In experiments on GeO2 (P42/mnm), the volume is 9.22 Å³/atom (diffraction). HSE06 hybrid DFT predicts that GeO2 in Pnma has an average volume per atom of 12.8 Å3/atom.

r2SCAN+DMFT at 600 K with a fixed double counting gives Ni8GaAl in R-3m (double counting: fixed, kelvin: 600) a smaller of the magnetic-ion shares of the valence and conduction band edge states in DMFT, taken as 0 when no gap exists or a wide band sets it of 0.00 %.

In experiments on SnS (Pnma), the volume is 24.19 Å³/atom (diffraction). r2SCAN+rVV10 gives alpha-SnS in Pnma an average volume per atom of 24.8 Å3/atom.

r2SCAN+rVV10 predicts that RbTlIn2Te4 in #124 has a bulk modulus K of 24 GPa.

G0W0@r2SCAN gives KLiBa2Th4N3F13 in #65 a theoretical G0W0 band gap of 5.56 eV.

HSE06 hybrid DFT predicts that Zn4Be6Ge3Si7N20 in #4 has an assured HSE06 electron DOS effective mass of 0.63 m0 and a HSE06 minimum same-k energy spacing from the lowest conduction band to the next near the conduction band minimum (up to 5 eV) of 0.40 eV.

r2SCAN meta-GGA gives RbKPdTeO5 in #11 a calculated density of 5.38 g/cm³, an energy relative to competing phases of -3 meV per atom and an E_coh per atom of 3.80 eV per atom.

r2SCAN meta-GGA gives a (1 1 0)-oriented surface of TlBa4In3O10 in #28 a valence band maximum below the vacuum level of 3.85 eV.

r2SCAN meta-GGA gives MgCd2O3 in #164 a net magnetic moment μ of 0.00 Bohr magnetons per atom.

r2SCAN meta-GGA gives ZnGe2S3 in #44 an average volume per atom of 24.2 Å3/atom.

band alignment (HSE06, as a correction to r2SCAN) gives a (0 0 1)-oriented surface of Bi6CdO4(PO4)4 in #2 (against: InP) (remark: about 1.3 eV less on a face of like energy) a HSE06 conduction band offset relative to InP of 2.53 eV.

r2SCAN+rVV10 predicts that a (1 0 1)-oriented surface of Ge2Se3S in #24 (remark: about 1.1 eV less on a face of like energy) has a semi-local DFT ionization potential (IP) of 6.34 eV and an EA (semi-local DFT) of 5.26 eV.